compound; space group; system; method; remark; result; lab value
Hf2VSi2; No. 127; -; BLYP; -; electronic density of states near the Fermi level (within about 0.2 eV) 0.556 states/eV per atom; -
Ta7Ir; No. 200; -; DFT-HSE06; -; formation energy -0.32 eV per atom; -
Sn3Pb2Si3; No. 156; -; MACE-MPA-0 (machine-learned potential); -; formation energy 0.26 eV per atom; -
MoRh2Pt; No. 25; -; vdW-DF-C09; -; calculated electronic band gap 0.00 eV; -
Ru4Rh2NiAl7; No. 12; -; DFT-PBEsol; -; "crystallographic density Dx 7.869 g/cc; average nearest-neighbour interatomic distance 2.537 Å; a-axis length 12.54 Å; length of lattice vector b 4.182 Å; c-axis lattice parameter 8.867 Å; lattice angle β of the conventional cell 128.9 degrees"; -
BaSr2Ca3O6; No. 5; -; DFT-HSE06; -; Ca-site bond length averaged over the 4 nearest neighbours 2.242 Å; -
antifluorite potassium hexachlororhenate; No. 225; -1.5% uniaxial strain along [001]; DFT-r2SCAN; not the ground state; average volume per atom 26.4 Å³ per atom; unstrained K2ReCl6 (Fm-3m): volume 26.64 Å³/atom (diffraction)
Be2Cd2Se3Te; No. 5; -; PET-MAD-S 1.6+D3(BJ) (machine-learned potential); -; formation energy -0.73 eV per atom; -
Al3N2As; No. 119; -1.5% biaxial strain in the (001) plane; DFT-PBEsol; without LO-TO splitting; top zone-centre optical mode 601 cm-1; -
Hf2CS MAX phase; -; -3% biaxial strain in the (0001) plane; DFT-r2SCAN; -; calculated electronic band gap 0.00 eV; -
VGeO4; No. 109; -; HSEsol; -; maximum local spin moment 1.018 μ_B; -
Ag2Zn2AlGaSe6; P1; -; DFT-r2SCAN; -; "orientationally averaged effective hole mass (harmonic average) 0.896 m_e; arithmetic mean of the Voigt and Reuss shear moduli 21.82 GPa; polycrystalline Young's modulus (Hill) 58.37 GPa; Poisson's ratio from the Hill-averaged bulk and shear moduli 0.338; speed of sound (longitudinal, polycrystalline) 4.113 km s⁻¹"; -
Cr3W2; No. 12; -; DFT-PBEsol; -; "electronic density of states near the Fermi level (within about 0.2 eV) 0.662 states/eV per atom; arithmetic mean of the Voigt and Reuss shear moduli 132.5 GPa; polycrystalline Young's modulus (Hill) 345.2 GPa; Poisson's ratio from the Hill-averaged bulk and shear moduli 0.302; speed of sound (longitudinal, polycrystalline) 5.940 km s⁻¹; polycrystalline transverse sound velocity 3.161 km s⁻¹"; -
SnSbO4; No. 119; -; optB88-vdW; -; electronic density of states near the Fermi level (within about 0.2 eV) 0.209 states/eV per atom; -
tetragonal BaYFe4O7; -; -; DFT-PBEsol; -; formation energy -1.86 eV per atom; -
BaAg2ZnSn; Imm2; -; DFT-PBEsol; without LO-TO splitting; top zone-centre optical mode 168 cm-1; -